* CuSiO3 [Pmma], lithium atom occupying a silicon lattice site, 12.5% Li substitution: r2SCAN+D3(BJ) (remark: not the ground state) theoretical ε(lowest unoccupied) − ε(highest occupied) 0.000 eV
* potassium sodium carbide (KNaC2) [Pnma]: hybrid DFT (HSE06) theoretical band gap 5.49 eV
* Ba6SeS4 [C2/m]: SOGGA11 ΔH_f -1.73 eV atom⁻¹
* ZnLaAsN [R3m], (11-20) face, d_slab = 4.0 Å: r2SCAN+SOC (remark: doubtful: it includes the strain energy of another functional's geometry) γ_surf 0.78 J m⁻²
* scandium hafnium nitride (ScHf5N6) [C2/m], neutral vacancy on the nitrogen sublattice (site 1 of 2), 36-atom supercell: hybrid DFT (HSE06) density of states within about 0.4 eV of the Fermi energy 0.252 states/eV per atom
* Ni-Bi compound NiBi4 [P4/nbm], (101) face, d_slab = 9.0 Å: PBEsol+DMFT largest screened d-shell local moment in the paramagnetic phase 0.054 μ_B, maximum equal-time d-shell moment 0.966 μ_B, quasiparticle mass enhancement factor m*/m_b 1.065
* Ge5Si7 [P2], neutral germanium self-interstitial, Ge-rich environment, 48 atoms per supercell: AM05 (remark: doubtful: it includes the strain energy of another functional's geometry) E_form 3.39 eV
* Ni4Ba12SiO15 [C2]: DFT-PBEsol theoretical ε(lowest unoccupied) − ε(highest occupied) 0.073 eV
* Hg3Zn3Cd2S6Se2 [P1]: DFT-PBEsol density ρ 6.036 g/cm³, mean distance to the closest neighbouring atom 2.406 Å, unit-cell edge length a 7.772 Å, unit cell dimension b 7.787 Å, unit cell dimension c 8.104 Å, Zn–neighbour distance averaged over the 4 closest atoms 2.373 Å
* Ca-Ag-In compound Ca3AgIn2 [P4/mmm], (110) face, d_slab = 5.2 Å: r2SCAN+SOC (remark: doubtful) density of states within about 0.2 eV of the Fermi energy 0.509 states/eV per atom
* Ni-Au-Cu-Zn compound NiAuCu2Zn4 [R-3m], neutral vacancy on the gold sublattice, 32-atom supercell: r2SCAN+rVV10 density of states within about 0.4 eV of the Fermi energy 0.287 states/eV per atom
* magnesium manganese chloride (MgMn2Cl6) [C2/m], neutral vacancy on the magnesium sublattice, 36-atom supercell: rVV10 (remark: not the ground state) total spin moment m_s of the cell 38 μ_B, largest on-site spin moment 4.469 μ_B
* Ir-Ni-Pt compound Ir16NiPt [C2/m]: MACE-MPA-0 (machine-learned potential) transverse wave speed c_T in a polycrystalline solid 3.028 km s⁻¹, elastic-constant Debye temperature T_D 414.4 K
* lithium iridium fluoride (LiIrF6) [R-3], magnesium atom occupying a lithium lattice site, on 1 of 4 sublattice sites: DFT-PBEsol density of states within about 0.4 eV of the Fermi energy 0.515 states/eV per atom, spin polarisation near the Fermi level -83.14 %, total spin moment m_s of the cell 7 μ_B, largest on-site spin moment 0.982 μ_B
* VNbTa2Zr4Ge4 [C2/m]: PET-OMAD-S (machine-learned potential) ΔH_f -0.72 eV atom⁻¹
* rhodium aluminum boride (Rh6Al2B) [Fm-3m], indium atom occupying an aluminum lattice site, on 1 of 8 sublattice sites: r2SCAN+SOC substitution energy E_sub 0.84 eV
* zirconium copper germanide (ZrCuGe) [Pnma], (001) face, d_slab = 7.3 Å: hybrid DFT (HSE06) theoretical band gap 0.00 eV
* LaIr [P63/mmc], Y substituting for La, 1 in 16: DFT-PBEsol substitution energy E_sub 0.00 eV
* Pt-Ni-Cu-Al compound PtNi2Cu3Al6 [Fmm2], iron atom occupying a copper lattice site (next to 8 Al, 4 Cu and 2 Ni), on 1 of 6 sublattice sites: hybrid DFT (HSE06) density of states within about 0.4 eV of the Fermi energy 0.211 states/eV per atom, spin polarisation near the Fermi level -7.54 %, total spin moment m_s of the cell 2.071 μ_B, largest on-site spin moment 2.047 μ_B
* Y-Ru-Au compound Y3Ru2Au [P4/mmm], copper atom occupying a gold lattice site, on 1 of 4 sublattice sites: r2SCAN+SOC density of states within about 0.4 eV of the Fermi energy 0.490 states/eV per atom
* Ag-Sn compound Ag3Sn [P63/mmc]: MACE-MPA-0 (machine-learned potential) atomic volume 19.5 Å^3/atom; vs experiment: Ag3Sn (Pmmn): volume 18.49 Å³/atom (diffraction)
* lead manganese bromide (PbMn2Br6) [C2/m]: rVV10 ΔH_f -1.04 eV atom⁻¹
* Y2CBr2 [R-3m], arsenic atom occupying a carbon lattice site, on 1 of 7 sublattice sites: DFT (r2SCAN) (remark: doubtful) total spin moment m_s of the cell 0.000 μ_B, largest on-site spin moment 0.000 μ_B
* Mn-Fe-Co-Ni compound Mn3Fe9Co2Ni [Cm]: DFT-PBEsol (remark: doubtful) net spin moment 0.13 μ_B/atom
* H3SBr [R3m], neutral vacancy on the sulfur sublattice, 35-atom supercell: MS2 theoretical largest eigenvalue gap in the neighborhood of the Fermi level 4.545 eV, theoretical ε(lowest unoccupied) − ε(highest occupied) 4.545 eV
* magnesium iridium palladium germanide (Mg4IrPdGe2) [P-6m2], tin atom occupying a germanium lattice site (next to 3 Ir), 12.5% Sn substitution: hybrid DFT (HSE06) density of states within about 0.4 eV of the Fermi energy 0.163 states/eV per atom
* molybdenum bismuth oxide (MoBiO4) [Pnc2], (010) face, d_slab = 5.4 Å: DFT (r2SCAN) (remark: doubtful: differences from other cells or methods may come from unequal k-meshes, smearings or other settings) largest on-site spin moment 0.425 μ_B
* ScVFe2 [P4/mmm], (110) surface, 6.2 Å film: DFT (r2SCAN) (remark: doubtful) density of states within about 0.2 eV of the Fermi energy 1.032 states/eV per atom, spin polarisation near the Fermi level -41.24 %, largest on-site spin moment 2.511 μ_B
* Zr-Nb-Rh compound Zr2NbRh [P4/mmm]: hybrid DFT (HSE06) density of states within about 0.4 eV of the Fermi energy 0.764 states/eV per atom
* Ca-Pd-In compound CaPd2In7 [I4/mmm], (100) face, d_slab = 9.2 Å: HSE12 theoretical band gap 0.00 eV
* CoPt3Ni3 [R3m]: PET-OMat-S (machine-learned potential) atomic volume 13.2 Å^3/atom
* barium gold arsenide (BaAu4As2) [C2/m], (010) face, d_slab = 13.2 Å: hybrid DFT (HSE06) IP 4.05 eV